Calculated properties

[DFT (PBE)] SnSi2C3 [Cmc21, No. 36]: calculated band gap = 2.49 eV
[DFT (PBE)] ordered Si0.375Ge0.625 [P-43m, No. 215]: Poisson's ratio ν_H in the Hill approximation = 0.196, calculated Vickers hardness (empirical relation) = 8.172 GPa, aggregate compressional wave velocity V_P = 5.869 km/s, aggregate shear-wave velocity V_S = 3.609 km/s, elastic Debye temperature θ_D = 420.9 K
[GW (G₀W₀@PBE)] wurtzite lithium chloride: calculated band gap = 8.83 eV; vs measured: LiCl (rock salt, Fm-3m): band gap 9.4 eV (mostly low-temperature values)
[DFT (PBEsol)] ZnPbPSb [I212121, No. 24]: mean atomic volume = 27.5 Å³ per atom
[SevenNet-0 (machine-learned potential)] NaTlSb2Se4 [C2/m, No. 12], -1% uniaxial strain along [001]: lowest ω_opt(Γ) (< 0 if imaginary) = 31.57 cm⁻¹
[revPBE+D3(BJ)] K5LiSe3 [P-62m, No. 189]: mean atomic volume = 33.5 Å³ per atom
[PBE+D3(BJ)] CdI2-type magnesium iodide [P-3m1, No. 164], +2% biaxial strain in the (0001) plane: mean atomic volume = 34.4 Å³ per atom; vs measured: unstrained MgI2 (P-3m1): volume 34.18 Å³/atom (150 K, diffraction)
[DFT (PBE)] ordered In0.5Ga0.5P [P3m1, No. 156], -0.8% biaxial strain in the (0001) plane: calculated band gap = 0.74 eV; vs measured: unstrained In0.5Ga0.5P (alloy, F-43m): band gap 1.98 eV